HSE06 hybrid DFT run on lithium selenoindate(10-10) slab [R-3m], 9.0 Å film finished: calculated VBM–CBM gap = 0.00 eV; vs experiment: bulk LiInSe2 (Pna21): band gap = 2.83 eV (298 K)
DFT-LDA run on MoS4W [Pc], two-dimensional crystal, 1 layer finished: calculated VBM–CBM gap = 1.83 eV; vs experiment: MoS4W (alloy, P63/mmc): band gap = 2.2 eV (1 layer, 300 K, scanning tunnelling spectroscopy)